DFT results

Compound; Space group; System; Method; Result; measured
barium indate; Ima2; -1% equibiaxial strain in (001); HSE06; theoretical smallest direct gap 2.259 eV; Ba2In2O5 (Ima2): optical gap = 2.94 eV (at an unstated temperature, by diffuse reflectance spectroscopy, on a polycrystal)
Ta₄VCN₄; P3m1; -; PBEsol; "lowest optical phonon at the zone centre (negative if imaginary) 83.01 cm⁻¹; resistivity from phonons at 300 K (in the basal plane) 19.04 μΩ cm; electron-phonon coupling constant λ 0.238; electrons' mean free path at 300 K 7.192 nm"; -
Li₄SrSb₂; R3̄m; -; DD-r²SCANH; theoretical smallest direct gap 2.443 eV; -
Ti2N; P-3m1; +2.4% shear strain between [11-20] and [1-100]; HSE03; "density of states within about 0.2 eV of the Fermi level 0.767 states/eV per atom; mean Fermi velocity 2.799 10⁵ m/s; energy relative to the unstrained cell 3.800 meV/atom; shear stress 4.102 GPa"; -
ZrPd₂Cu; I4/mmm; -; HISS; "density of states within about 0.2 eV of the Fermi level 0.330 states/eV per atom; mean Fermi velocity 6.266 10⁵ m/s"; -
CsBe4P3; P4/mmm; +2% uniaxial strain along [100]; r2SCAN; "energy relative to the unstrained cell 3.081 meV/atom; uniaxial stress, positive in tension 2.836 GPa"; -
CsNaOsO₄; I4̄; -; PBEsol; "shear modulus (Hill average) 5.43 GPa; Young's modulus (Hill average) 14.61 GPa; elastic constant C11 28.33 GPa; elastic constant C12 7.67 GPa; elastic constant C13 11.53 GPa"; -
CsSnH; Ama2; -; r2SCAN; electron effective mass 0.31 electron masses; -